DFT results

Sb2Se2Te in R-3m | mTASK | theoretical bandgap energy 1.0 eV
HgZn6Se3Te4 in R3m, with the lattice vectors of Cd6HgSe3Te4 | r2SCAN meta-GGA (remark: without LO-TO splitting) | ω_max(Γ) 187 cm⁻¹
YPt3Ge in P4mm | GAM | theoretical bandgap energy 0.0 eV
baddeleyite-type TaNO | PET-MAD-S 1.6 (machine-learned potential) | volume 11 Å³/atom [experimental value: volume 10.66 Å³/atom (diffraction)]
AlAsSiSe in P3m1 | rev-vdW-DF2 | conduction-band effective mass 0.46 mₑ
SnPt5Si in P4/mmm | SevenNet-0 (machine-learned potential) | volume 16 Å³/atom
TiRb2Cl4Br2 in I4/mmm, +1.6% (001) biaxial strain | r2SCAN meta-GGA (remark: without LO-TO splitting) | ω_max(Γ) 328 cm⁻¹
α-Bi2SeO5, +4.5% (001) biaxial strain | r2SCAN+D3(BJ) | unit cell dimension a 11.87 Å | b 17.00 Å | lattice parameter c 5.365 Å | crystal density 7.079 g cm⁻³ | average nearest-neighbor distance 1.931 Å | shortest Se–neighbor distance in the first coordination shell 1.694 Å [experimental value: Bi2SeO5 (Aem2): a = 11.425, b = 16.244, c = 5.487 Å (293 K, diffraction, on the paper's own axes)]